Calculated properties

NbSiC2 in #156, ε_biax = -1% in the (0001) plane; GGA-PBEsol; density of states within about 0.2 eV of the Fermi level: 0.418 states/eV per atom; energy relative to the unstrained cell: 2.923 meV/atom; mean in-plane stress, positive in tension: -3.579 GPa
Ti2WHfO8 in #65; HSEsol; net magnetic moment: 0.2 μB per atom
ilmenite-type LiAsO3 in #148, (0001) in-plane biaxial strain of +1.6%, no out-of-plane cell relaxation; GGA-PBEsol; lowest optical phonon at the zone centre (negative if imaginary): 195.6 cm⁻¹; mean electronic relative permittivity: 3.678; long-wavelength refractive index (mean over directions): 1.918; birefringence (extraordinary less ordinary index): -0.251
Tl3BiCl6 in Fm-3m; rSCAN; hole mass (harmonic mean over directions): 0.193 m_e
Al2PAs in #160; GGA-PBEsol; elastic constant C13: 39.17 GPa; elastic constant C33: 148.9 GPa; elastic constant C44: 37.16 GPa; Poisson's ratio (Hill average): 0.265; Vickers hardness (empirical estimate): 6.366 GPa; longitudinal speed of sound in a polycrystal: 6.621 km/s
TiHfGe2 in #51, -2.4% [001] uniaxial strain; GGA-PBE; volume: 18 Å³ per atom
SiSn in #8; PET-OMAD-S (machine-learned potential); volume: 27 Å³ per atom
Mn3Al in I4/mmm; optB86b-vdW; volume: 12 Å³ per atom
Ir4ZrSc in #216; r²SCAN; density of states within about 0.2 eV of the Fermi level: 0.646 states/eV per atom
ReWTe4 in #187; LDA (remark: doubtful: it includes the strain energy of another functional's geometry); formation energy: 0.1 eV per atom
R-Nb2O5 in C2/m; HSE06@PBE; computed smallest direct gap: 4.881 eV [measured: Nb2O5 (orthorhombic, Pbam): band gap = 3.5 eV]
Sn2AgAu in #156; optB88-vdW (remark: doubtful: it includes the strain energy of another functional's geometry); formation energy: -0.1 eV per atom
TiCoGe in P-62m, -1.2% biaxial strain in the (11-20) plane; GGA-PBE; lattice constant a: 6.135 Å; lattice constant c: 3.712 Å; density: 7.304 g/cm³; mean distance to the nearest neighbour: 2.453 Å; shortest distance from Co to its first shell of neighbours: 2.371 Å; longest distance from Co to its first shell of neighbours: 2.997 Å [measured: unstrained TiCoGe (Fe2P type, P-62m): a = 6.222, c = 3.728 Å]
zinc-blende ZnSe; PET-MAD-S 1.6+D3(BJ) (machine-learned potential); bulk modulus: 63 GPa [measured: bulk modulus = 64.57 GPa]
Sn2Cu3Au3 in #187, ε_biax = +1% in the (0001) plane; r²SCAN (remark: doubtful); energy relative to the unstrained cell: 0.678 meV/atom
Ni4Si3Ge in Pm, -3.6% biaxial strain in the (010) plane, other dimensions held; LDA; density of states within about 0.2 eV of the Fermi level: 0.229 states/eV per atom
W4Nb in #69, -1% [010] uniaxial strain; GGA-PBEsol; longest distance from Nb to its first shell of neighbours: 2.808 Å; mean transverse strain: 0.311 %
MnLiS2 in #166, ε_biax = -1.5% in the (10-10) plane; GGA-PBE (remark: not the ground state); net magnetic moment: 1.0 μB per atom
PtRbCsCl6 in #216, pressure: 4.5 GPa; LDA; computed smallest direct gap: 1.175 eV
MoWSe3Te, isolated sheet, +0.75% in-plane uniaxial strain perpendicular to the shortest lattice vector; r²SCAN (remark: doubtful); ionization potential: 5.5 eV
CdSO4 in Cmcm; GGA-PBEsol; volume: 12 Å³ per atom [measured: CdSO4 (Pmn21): volume = 12.12 Å³/atom (diffraction)]
zinc-blende ZnS; GGA-PBEsol; volume: 19 Å³ per atom [measured: volume = 19.78 Å³/atom (diffraction)]
Cd2SSe in #115, ε_biax = +1.5% in the (001) plane; r²SCAN; volume: 27 Å³ per atom
A-type Y2O3 in P-3m1, +3% biaxial strain in the (11-20) plane, other dimensions held; GGA-PBEsol; static dielectric constant: 27 [measured: Y2O3 (Ia-3): static permittivity = 15 (gate dielectric)]
InSe, isolated sheet; HSE06@PBE; ionization potential: 6.4 eV
Ga2RuSc in #225; r²SCAN; density of states within about 0.2 eV of the Fermi level: 0.401 states/eV per atom; mean Fermi velocity: 5.737 10⁵ m/s
B2 CsCl, ε_biax = -0.75% in the (001) plane; GGA-PBEsol; density: 4.190 g/cm³; mean distance to the nearest neighbour: 3.513 Å; shortest distance from Cl to its first shell of neighbours: 3.513 Å; longest distance from Cl to its first shell of neighbours: 3.513 Å; strain normal to the (001) plane: 0.379 % [measured: unstrained CsCl (CsCl structure, Pm-3m): density = 3.988 g/cm³ (298 K, X-ray density, X-ray diffraction)]
Sc2ZnO4 in R3m; TPSS (remark: doubtful: it includes the strain energy of another functional's geometry); formation energy: -2.9 eV per atom
HfSSe, sheet, +3.2% uniaxial strain along a shortest lattice vector, other dimensions held; GGA-PBE; electron affinity: 5.0 eV
BiSbTe3 in #160, +0.75% [11-20] uniaxial strain; LDA; energy relative to the unstrained cell: 0.298 meV/atom; uniaxial stress, positive in tension: 0.398 GPa
SnPbSeTe in P4/mmm, -1.5% uniaxial strain along [001]; PET-OMAD-S (machine-learned potential); volume: 30 Å³ per atom
NiPt2Fe in #65; PET-OMat-S (machine-learned potential); formation energy: -0.2 eV per atom